C11H7Cl3N2O (P-1): theory against experiment

Volume. Measurements give 12.67 Å³/atom (294 K, diffraction). Calculations give 11.75 Å³/atom with r2SCAN+rVV10.